Computed values

1. tetragonal MoOs5Si4 (space group P4/mmm), temperature: 1200: PET-MAD mean CLTE, 300 K to 1200 K (MD, universal potential) 8.4 ppm/K, thermal expansion anisotropy (max − min over the cell axes) from 300 K to 1200 K in MD with a universal interatomic potential 0.0 ppm/K
2. MgF2 (space group P63/mmc): GGA-PBE calculated electronic band gap 6.69 eV; vs measured: MgF2 (P42/mnm): band gap 12.0 eV
3. cubic Rb2RhCl6 (space group Fm-3m): r²SCAN+rVV10 density 3.49 g/cm^3, energy above the lowest-energy combination of other phases -19 meV per atom, cohesive energy per atom 3.24 eV atom⁻¹, DOS at E_F 0.73 per eV per atom
4. orthorhombic TlBa2BiTe4 (space group Cmmm): r²SCAN volume per atom 40.5 A^3/atom
5. tetragonal Hf2Au (space group I4/mmm): GGA-PBE volume per atom 20.6 A^3/atom; vs measured: volume 20.19 Å³/atom (diffraction)
6. trigonal BiAsO4 (space group P3_121): GGA-PBE calculated direct gap E_g^dir 3.63 eV
7. CaBeAsH (space group P3m1): GGA-PBE volume per atom 14.7 A^3/atom
8. tetragonal BaLaCo4As4 (space group P4/mmm): r²SCAN density 7.24 g/cm^3, energy above the lowest-energy combination of other phases 36 meV per atom, cohesive energy per atom 4.32 eV atom⁻¹, DOS at E_F 0.55 per eV per atom